DFT results

crystal; symmetry; method; remark; volume [Å³/atom]; observed
metallic silver; -; vdW-DF-cx; -; 16.8; volume = 16.87 Å³/atom (diffraction)
Pb2V2O5(SeO3)2; P-1; HSE06+D3; -; 13.7; volume = 14.04 Å³/atom (293 K, diffraction)
Na5Al3F14; P4/mnc; GGA-PBE; -; 12.2; volume = 11.63 Å³/atom (diffraction)
palladium(II) iodate; Pbca; rev-vdW-DF2; -; 14.6; volume = 14.76 Å³/atom (293 K, diffraction)
pyrite-type silicon diarsenide; Pa-3; r2SCAN+D4; -; 18.2; volume = 18.21 Å³/atom (diffraction)
farringtonite magnesium orthophosphate; P2_1/c; MS2; -; 12.2; volume = 12.18 Å³/atom (diffraction)
orthorhombic BaBr2; Pnma; revPBE; -; 38.2; volume = 33.90 Å³/atom (diffraction)
orthorhombic diantimony triselenide; Pnma; BLYP; it relaxed far from the starting structure; 47.2; volume = 26.92 Å³/atom (diffraction)